## Nb5CN4 (R-3m), at 3 GPa
GGA-PBEsol results
atomic volume: 10.5 Å3/atom

## TaNbMo2Al12 (Pmmm), +3% biaxial strain in the (001) plane, other dimensions held
GGA-PBEsol results
density of states within about 0.4 eV of the Fermi energy: 0.420 states/eV per atom
ΔE vs. the undeformed cell: 27.66 meV/atom
⟨σ_∥⟩ (tension positive): 9.142 GPa

## Ba3ICl5, sheet, on the lattice of Pb3ICl5
HSE06@PBE results
remark: doubtful
valence band maximum below the vacuum level: 8.13 eV

## α-AlH3, -1.5% biaxial strain in the (10-10) plane
r²SCAN results
ΔE vs. the undeformed cell: 1.581 meV/atom
⟨σ_∥⟩ (tension positive): -1.993 GPa

## Na2PtO6 (R-3), at 3 GPa
GGA-PBEsol results
remark: doubtful
harmonic average of the effective mass of holes over crystal directions: 2.312 m0

## GaGe (I-4m2)
MACE-MPA-0 (machine-learned potential) results
atomic volume: 19.2 Å3/atom

## Al3PAs2 (P3m1)
GGA-PBE results
remark: without LO-TO splitting
highest-frequency Γ mode without LO–TO splitting: 418 cm⁻¹

## LaTiAl4 (P6/mmm), +4.5% uniaxial strain along [11-20], other dimensions held
r2SCAN+SOC results
density of states within about 0.2 eV of the Fermi energy: 0.654 states/eV per atom
ΔE vs. the undeformed cell: 19.91 meV/atom
uniaxial stress σ (positive in tension): 6.641 GPa

## GeMgSeTe (P-6m2)
rev-vdW-DF2 results
D_calc: 3.695 g/cm³
mean nearest-neighbor separation: 2.662 Å
lattice parameter a: 4.714 Å
cell parameter along the c axis: 14.17 Å
average distance from the Mg site to its 3 nearest neighbors: 2.722 Å

## rock-salt ZnO (Fm-3m), -1% biaxial strain in the (001) plane
r2SCAN+D3(BJ)-ATM results
minimum optical phonon frequency ω_min at the Γ point (imaginary modes negative): 200.9 cm⁻¹

## zincblende CdTe (F-43m)
GGA-PBEsol results
bulk modulus K: 42 GPa
lab value: bulk modulus 42 GPa (cubic ZnS type, mean cation polyhedral modulus, equals crystal's by symmetry)

## NbNiSi (F-43m), at 6 GPa
GGA-PBEsol results
remark: without LO-TO splitting
highest-frequency Γ mode without LO–TO splitting: 323 cm⁻¹

## Ca2ZnGe3H2 (Pm), +0.8% biaxial strain in the (100) plane
GGA-PBEsol results
atomic volume: 17.7 Å3/atom

## RbTl2Bi (Fm-3m), on the lattice of KTl2Bi
LAK results
density of states within about 0.2 eV of the Fermi energy: 0.154 states/eV per atom
⟨v_F⟩: 4.887 10⁵ m/s

## ScNbO4 (Pmn2_1), -2% uniaxial strain along [001]
DFT-LDA results
calculated band-gap energy: 2.46 eV
lab value: unstrained ScNbO4 (monoclinic wolframite-type, P2/c): band gap 4.8 eV (powder, UV-vis diffuse reflectance)

## SnSiS4 (I-4)
PET-OMat-S (machine-learned potential) results
remark: without LO-TO splitting
highest-frequency Γ mode without LO–TO splitting: 510 cm⁻¹